Simulation summary

PET-MAD-S 1.6 (machine-learned potential) predicts that Os4Ga in I4/m has an average volume per atom of 14.0 A^3/atom.
DFT-PBEsol predicts that MgYCuAs2 in P3m1 has an average volume per atom of 20.1 A^3/atom.
Measurements on TaCr2 (P63/mmc) find a volume of 14.11 Å³/atom (diffraction). DFT-r2SCAN gives TaCr2 in Fd-3m an average volume per atom of 13.6 A^3/atom.
PET-OMat-S (machine-learned potential) predicts that InAlPSb in P-4m2 has an average volume per atom of 28.0 A^3/atom.
MACE-MPA-0 (machine-learned potential) gives K₂BiSbS₂Te₂ in Pm (3:3 superlattice) an average volume per atom of 32.2 A^3/atom.
MACE-MPA-0 (machine-learned potential) gives In2SbAs in P4/mmm (3 + 3 superlattice) an average volume per atom of 26.1 A^3/atom.
DFT-HSE06 gives ordered Ba₀.₅Sr₀.₅FeCoP₂ in C222 (2:2 superlattice) an average volume per atom of 16.7 A^3/atom.
DFT-PBEsol predicts that ordered ZnTe₀.₅Se₀.₅ in I4̄2d has an average volume per atom of 24.9 A^3/atom.